[PBEsol] Hf-Pd-Al compound HfPdAl in F-43m, no. 216: density of states N(E) averaged over approximately EF ± 0.2 eV = 1.783 states/eV per atom, mean Fermi velocity ⟨vF⟩ = 1.521 10⁵ m/s
[PBEsol] trigonal Te in P3221, no. 154: a-axis lattice constant = 4.314 angstrom, c-axis lattice parameter = 5.962 angstrom, density = 6.616 g/cm³, mean distance to the closest neighbouring atom = 2.912 angstrom, minimum interatomic distance = 2.912 angstrom; vs experiment: a = 4.457, c = 5.929 Å (selenium type, hexagonal), density = 6.25 g/cm³ (hexagonal chains, 298 K)
[PBE+D3(BJ)] BiAsSeTe2 in R3m, no. 160: a-axis lattice constant = 4.119 angstrom, c-axis lattice parameter = 28.82 angstrom, density = 7.272 g/cm³, mean distance to the closest neighbouring atom = 2.918 angstrom, mean interlayer spacing ⟨d⟩ = 9.605 angstrom
[PBEsol] InGa2Sb2Bi in P3m1, no. 156, (11-20) surface plane, 6.7 Å thick film: E_surf = 0.47 J/m2
[TPSS] TiSiC2 in P3m1, no. 156, vanadium dopant on a Ti site (site 1 of 3), on 1 of 9 sublattice sites: cell spin magnetic moment = 1 μB, highest spin moment of any atom = 0.122 μB
[PBE] magnesium zinc oxide (MgZnO2) in P3m1, no. 156, (11-20) surface plane, 9.9 Å thick film: electron affinity = 3.67 eV
[LDA] CsCl-type RuSi, (1 1 0) surface plane, 10.2 Å thick film: mean distance to the closest neighbouring atom = 2.456 angstrom, slab thickness between the outermost nuclei = 8.259 angstrom, minimum interatomic distance = 2.407 angstrom
[PBEsol+D3(BJ)] stishovite (SiO2) in P42/mnm, neutral H interstitial, 48-atom cell: calculated largest energy gap near the Fermi level = 4.764 eV, calculated energy of the lowest unoccupied state relative to the highest occupied state = 0.000 eV; vs experiment: undoped SiO2 (P42/mnm): optical gap = 8.75 eV (single crystal, 290 K, optical absorption threshold)
[LDA] HfZrCoNi3Si4 in P2: net magnetization = 0.07 μB per atom
[PBEsol] Cd2PI in P3m1, no. 156, neutral Cd vacancy defect (4-fold site), 36-atom supercell, referenced to the pure elements: defect formation energy = 0.91 eV
[PBEsol] barium zirconium tin oxide (Ba2ZrSnO6) in P4/mmm, no. 123, N dopant on an O site (next to 2 Sn), 8.33% N-doped: cell spin magnetic moment = 1 μB, highest spin moment of any atom = 0.494 μB
[PBEsol] In2Ga2AsPSb2 in Cm, no. 8: density = 5.399 g/cm³, mean distance to the closest neighbouring atom = 2.538 angstrom, a-axis lattice constant = 15.84 angstrom, cell length b = 4.251 angstrom, c-axis lattice parameter = 7.397 angstrom, β angle of the conventional unit cell = 117.4 degrees